DFT results

formula  symmetry  method  result  experiment
Cl6CrW  P-31m  r2SCAN+U  calculated Eg 1.95 eV  -
Br3Co2Cs8S6  P1  r2SCAN+rVV10  ΔEf -1.30 eV per atom  -
Cr3GeN  P-421m  PBEsol  mean atomic volume 10.8 Å³/atom  volume 11.59 Å³/atom (diffraction)
Cs3TmO3  C2/m  r2SCAN  mean atomic volume 26.5 Å³/atom  -
α-MnS  Fm-3m  r2SCANh  magnetic moment per atom 0.00 μ_B/atom  -
NiO3Pt  R3c  r2SCAN+U  calculated Eg 1.48 eV  -
CoO2  P-3m1  PBE  ΔEf -0.87 eV per atom  -
HV2  P-3m1  r2SCAN  mean atomic volume 9.7 Å³/atom  -
BrCa2N  R-3m  r2SCAN  ρ 3.55 g/cc; atomization energy per atom 4.21 eV per atom  -
Co3SbTe3Ti3  R3m  r2SCAN+rVV10  mean atomic volume 19.5 Å³/atom  -
Cl3Ti  P-1  r2SCAN+U  ΔEf -1.75 eV per atom  Cl3Ti (R-3): formation enthalpy -1.869 eV/atom (powder, 298.15 K, solution calorimetry combined with heat of formation of TiCl4(liq))
F3Si  C2/m  rev-vdW-DF2  mean atomic volume 16.7 Å³/atom  -